DFT results

crystal & space group & system & functional & remark & result & expt. \\
\hline
monoclinic Bi$_{2}$Mg$_{2}$AsP & No. 5 & - & PBEsol & - & Debye temperature Θ$_{D}$ from the average sound velocity 173.4 K & - \\
YAl2 & P6/mmm & +2% biaxial strain in the (0001) plane, other dimensions held & HSE06 & - & lowest optical phonon frequency at Γ (imaginary shown as negative) 155.8 cm-1 & - \\
Be2Hg2STe3 & Pmm2 & - & HISS & without LO-TO splitting & highest optical phonon frequency at Γ 506 cm-1 & - \\
monoclinic LiO & No. 12 & - & PBEsol & without LO-TO splitting & highest optical phonon frequency at Γ 880 cm-1 & LiO (P63/mmc): highest zone-centre phonon = 790 cm⁻¹ (powder, Raman) \\
2H delafossite AlAuO$_{2}$ & - & - & LDA & - & mean atomic volume 10.9 Å3/atom & - \\
Cs3Ag2Br & P4/mmm & - & HSE06 & - & formation energy -0.57 eV per atom & - \\
RuPtO4 & Cmmm & at 4 GPa & HSE12s+SOC & - & mean atomic volume 10.3 Å3/atom & - \\
tetragonal In$_{2}$Ga$_{3}$As$_{4}$Bi & No. 119 & - & HSE06 & - & computed E$_{gap}$ 0.00 eV & - \\
orthorhombic ZnCd$_{3}$Te$_{3}$S & No. 25 & uniaxially strained by +1% along [001] & HSE06 & - & mean atomic volume 31.0 Å3/atom & - \\
orthorhombic VAg$_{2}$BaS$_{4}$ & No. 23 & - & WC & doubtful: it includes the strain energy of another functional's geometry & formation energy -0.95 eV per atom & - \\
triclinic Al$_{5}$Cd & No. 2 & - & PBEsol & - & lowest optical phonon frequency at Γ (imaginary shown as negative) 64.89 cm-1 & - \\
Cd2SeTe & I-42d & - & HSE06 & - & formation energy -0.68 eV per atom & - \\
tetragonal AgRuSr$_{2}$N & No. 123 & - & LDA & - & near-Fermi-level density of states (DOS, window half-width ≈ 0.2 eV) 0.387 states/eV per atom & - \\
cubic AuSb & No. 225 & - & r²SCAN & doubtful: two programs disagree under PBEsol & intrinsic resistivity at 300 K 11.5 μΩ cm & - \\
rhombohedral TiCaN$_{2}$ & No. 166 & fixed CaHfN$_{2}$ cell & r²SCAN & - & average nearest-neighbor distance 2.280 Å; avg. NN distance at the Ti site (6 neighbors) 2.199 Å & - \\
SrGa3Al4 & P4/mmm & - & LDA & - & near-Fermi-level density of states (DOS, window half-width ≈ 0.2 eV) 0.237 states/eV per atom & - \\